First-principles data

1. LaGe2TaO6 (space group P4/mmm): DFT (PBEsol) cell volume per atom 15.3 Å3/atom
2. CsPbBr2Cl (space group P4/mmm), +2% biaxial strain in the (110) plane: GW (G0W0 from PBE) calculated energy gap 2.37 eV [measured: unstrained CsPbBr2Cl (phase not stated): band gap 2.57 eV (polycrystal)]
3. monoclinic In$_{2}$AlGaSb$_{4}$ (space group Pm): DFT (PBE) cell volume per atom 33.2 Å3/atom
4. Ba2PbHfO6 (space group P4/mmm): MACE-MPA-0 (machine-learned potential) cell volume per atom 15.6 Å3/atom
5. triphylite (lithium iron phosphate): LAK net magnetic moment μ 0.57 μB/atom [measured: saturation moment per atom 0.6286 μB (orthorhombic olivine, single crystal, in a saturating field, 5 K, pulsed-field magnetization)]
6. HoNiSi (space group Pnma): DFT (PBE) cell volume per atom 16.8 Å3/atom
7. rock-salt BaSe (space group Fm-3m), +1.6% biaxial strain in the (001) plane: MACE-MPA-0 (machine-learned potential) (remark: without LO-TO splitting) top zone-centre optical mode 111 cm^-1 [measured: unstrained BaSe (Fm-3m): highest zone-centre phonon 100 cm⁻¹ (infrared reflection TO mode)]
8. trigonal HgZnSe$_{2}$ (space group P3m1): WC ΔE$_{f}$ -0.41 eV atom⁻¹
9. Zn2SbI (space group P3m1), on the lattice of Zn2AsI: PBE+D3(BJ) lowest ω$_{opt}$(Γ) (< 0 if imaginary) 17.99 cm^-1
10. orthorhombic Ga$_{2}$AlAs$_{3}$ (space group Imm2), -0.8% (001) biaxial strain: DFT (PBEsol) calculated energy gap 0.90 eV
11. Cd$_{2}$PI, free-standing 2D crystal: DFT (PBE) ΔE$_{f}$ -0.28 eV atom⁻¹
12. hexagonal Gd$_{2}$Au$_{2}$GaSb (space group P$\bar{6}$m2): SevenNet-0 (machine-learned potential) cell volume per atom 23.4 Å3/atom
13. Sn3CdO4 (space group C2/m): rev-vdW-DF2 cell volume per atom 17.3 Å3/atom
14. monoclinic WNbMo$_{2}$ (space group C2/m): PET-OMat-S (machine-learned potential) bulk elastic modulus 243 GPa
15. orthorhombic Zr$_{3}$Ta$_{3}$Sb$_{4}$ (space group Amm2): vdW-DF-cx calculated energy gap 0.00 eV
16. trigonal Al$_{3}$As$_{2}$Sb (space group P3m1): DFT (PBEsol) cell volume per atom 24.9 Å3/atom